DFT results

formula  space group  lab value  theory  result
rocksalt yttrium monotelluride  Fm-3m, cubic  volume = 28.57 Å³/atom (diffraction)  GGA-PBE  cell volume per atom 29.3 Å³/atom
BaAg2TiSe4  P2/c  -  HSE06 hybrid DFT  computed bandgap energy 1.65 eV
polonium dioxide  Fm-3m, cubic  -  r2SCAN meta-GGA  net magnetization 0.00 μB per atom
V5B4S4  C2/m, monoclinic  -  GGA-PBE  E_f -0.85 eV atom⁻¹
gold(I) chloride  I4_1/amd, tetragonal  density = 7.6 g/cm³  r2SCAN+D4  crystal density 7.75 g/cm³; formation energy with respect to competing phases -5 meV atom⁻¹
Cs3NiO2(CO3)  P-1, triclinic  -  r2SCAN+U  cell volume per atom 22.0 Å³/atom
Cs2CrVF6  I4/mmm, tetragonal  -  r2SCAN+U  crystal density 4.92 g/cm³; formation energy with respect to competing phases 35 meV atom⁻¹
Na2LiGaH6  Fm-3m  -  GGA-PBEsol  net magnetization 0.00 μB per atom